Benchmark for Ca2Ir2Si (C2/c)

Volume. Experiment gives 20.21 Å³/atom (diffraction). Calculations give 20.56 Å³/atom with PBE, 20.18 Å³/atom with r2SCAN and 19.97 Å³/atom with r2SCAN+rVV10.